Calculations on ordered AgGaTe0.5Se1.5 [C2, no. 5] with r²SCAN yield a V/N of 26.3 Å3/atom. Calculations on LaSbO4 [I41/a, no. 88] with r2SCAN+D3(BJ) yield a V/N of 14.2 Å3/atom. With GGA-PBEsol, we obtain for CaMgS2 [R-3m] an E_f of -1.84 eV/atom. Calculations on FeB2 [P63/mmc, no. 194] with HSEsol yield a calculated E_gap of 0.00 eV. Calculations on VFeP [P63/mmc, no. 194] with PET-OMat-S (machine-learned potential) yield a G_VRH of 30.81 GPa, a VRH-averaged elastic modulus E of 88.35 GPa, a single-crystal elastic constant C11 of 321.7 GPa, a single-crystal elastic constant C12 of 233.8 GPa, a single-crystal elastic constant C13 of 166.0 GPa and a single-crystal elastic constant C33 of 266.6 GPa. With GGA-PBEsol, we obtain for SnS2 [Fd-3m, no. 227] a lowest zone-center optical phonon frequency (negative if imaginary) of 57.51 cm-1, an average lattice thermal conductivity at room temperature of 6.192 W/(m·K) and a direction-averaged lattice contribution to the thermal conductivity at room temperature with every element isotopically pure of 6.298 W/(m·K). When SnS2 (P-3m1) is measured, the thermal conductivity is 3.45 W/(m K) (nanostructure, 16 nm, in the basal plane, 295 K, microfabricated thermoelectric measurement platform). With GGA-PBEsol, we obtain for Ag3Ga [Pm-3m, no. 221] a room-temperature resistivity of 8.3 μΩ-cm. With PET-OMat-S (machine-learned potential), we obtain for CoCuPd8 [Cmmm, no. 65] a bulk elastic modulus of 159 GPa. Calculations on CsRbAs2H2 [Cm] with SOGGA11-X (remark: doubtful: it includes the strain energy of another functional's geometry) yield a ΔE_mix vs. C2/m CsAsH and C2/m RbAsH of 6.028 meV per atom. Calculations on Ca3As2P [P-62m, no. 189] ([0001] axis strained uniaxially by -1.5%) with SevenNet-0 (machine-learned potential) (remark: without LO-TO splitting) yield a highest optical phonon frequency at Γ of 402 cm-1. With r²SCAN, we obtain for MgTiGa2 [P4/mmm] (-0.8% uniaxial strain along [001]) a mean transverse strain ε_trans of 0.208 %. With PBEsol+DMFT, we obtain for LiZrRhGe [F-43m, no. 216] a maximum long-time d-shell magnetic moment in the paramagnetic phase of 0.036 Bohr magnetons and a maximum equal-time d-shell moment of 1.206 Bohr magnetons. Calculations on PtPdAgZn [Pmmm, no. 47] with HSEsol yield a V/N of 14.8 Å3/atom. With r²SCAN, we obtain for Hg2As3Br [C2/c, no. 15] a calculated lowest direct bandgap of 1.498 eV. Calculations on TlYTe2 [R3m, no. 160] (cell parameters taken from TlBiTe2) with LDA (remark: without LO-TO splitting) yield a highest optical phonon frequency at Γ of 168 cm-1. With r2SCAN+D3(BJ), we obtain for Re3S5Te [Cm, no. 8] a V/N of 18.8 Å3/atom. With GGA-PBEsol, we obtain for Ga9NAs8 [P31m] (+1.6% biaxial strain in the (10-10) plane) (remark: doubtful: differences from other cells or methods may come from unequal k-meshes, smearings or other settings) a lowest zone-center optical phonon frequency (negative if imaginary) of 54.55 cm-1. Calculations on ordered Si0.5Sn0.5 [Imm2, no. 44] ([001] axis strained uniaxially by -1.5%) with mBJ+SOC yield a calculated lowest direct bandgap of 0.497 eV. Calculations on CuO [P42/mmc] (-1.6% uniaxial strain along [100]) with WC yield a lowest zone-center optical phonon frequency (negative if imaginary) of 164.8 cm-1. With BEEF-vdW, we obtain for PbZn3TeSe2S [Pm, no. 6] a V/N of 27.7 Å3/atom. With GGA-PBEsol, we obtain for Zr6WPt [I4/mmm, no. 139] (under 1.5 GPa pressure) a lowest zone-center optical phonon frequency (negative if imaginary) of 100.6 cm-1. With GGA-PBEsol, we obtain for Rb2PdH6 [Fm-3m] (+1.6% uniaxial strain along [110]) a lowest zone-center optical phonon frequency (negative if imaginary) of 72.58 cm-1, an average high-frequency dielectric constant of 2.840 and a long-wavelength refractive index n_∞ averaged over polarisation directions of 1.685. Calculations on TiMoSi [P-62m, no. 189] with GGA-PBEsol (remark: doubtful: the average over energy may be far from the value at the Fermi level itself, and can even change the other way) yield a density of electronic states g(E) within roughly 0.2 eV on either side of the Fermi level of 0.926 states/eV per atom. Calculations on hexagonal close-packed Ru ([0001] axis strained uniaxially by +1.5%) with MACE-MPA-0 (machine-learned potential) (remark: without LO-TO splitting) yield a highest optical phonon frequency at Γ of 177 cm-1. Calculations on Na2TlInCl4 [P2/m, no. 10] (cell parameters taken from Na2TlInBr4) with HSE yield a calculated lowest direct bandgap of 4.082 eV. With MACE-MPA-0 (machine-learned potential), we obtain for Si2CGe [Fmm2] (remark: without LO-TO splitting) a highest optical phonon frequency at Γ of 481 cm-1. Calculations on MgIn2GeN4 [I-42m, no. 121] ((100) in-plane biaxial strain of -1%) with HSE (remark: without LO-TO splitting) yield a highest optical phonon frequency at Γ of 720 cm-1. Calculations on Cs2NaCdF6 [Fm-3m, no. 225] (+3.6% biaxial strain in (001), no Poisson relaxation) with r²SCAN yield a lowest zone-center optical phonon frequency (negative if imaginary) of 61.62 cm-1. Calculations on Ti5S4 [I4/m, no. 87] with SOGGA yield a density of electronic states g(E) within roughly 0.4 eV on either side of the Fermi level of 0.712 states/eV per atom. Calculations on fcc Ca with PET-OMAD-S (machine-learned potential) yield a G_VRH of 8.32 GPa, a VRH-averaged elastic modulus E of 21.58 GPa, a single-crystal elastic constant C11 of 22.20 GPa, a single-crystal elastic constant C12 of 15.45 GPa, a single-crystal elastic constant C44 of 14.99 GPa and a Poisson's ratio (Voigt–Reuss–Hill average) of 0.297. When it is measured, the shear modulus is 7.4 GPa (fcc), the Young's modulus is 19.6 GPa (α (Cu type, fcc), 348 K), the C11 is 22.8 GPa (single crystal), the C12 is 18.2 GPa, the C44 is 14 GPa (single crystal) and the Poisson's ratio is 0.305 (fcc (A1), 348 K). With HISS, we obtain for SrAg5 [P6/mmm, no. 191] a V/N of 22.4 Å3/atom. When SrAg5 (P6/mmm) is measured, the volume is 21.29 Å³/atom (diffraction). With PET-OMat-S (machine-learned potential), we obtain for BaAu [R-3m] (on the lattice of BaIr) a lowest zone-center optical phonon frequency (negative if imaginary) of 54.25 cm-1.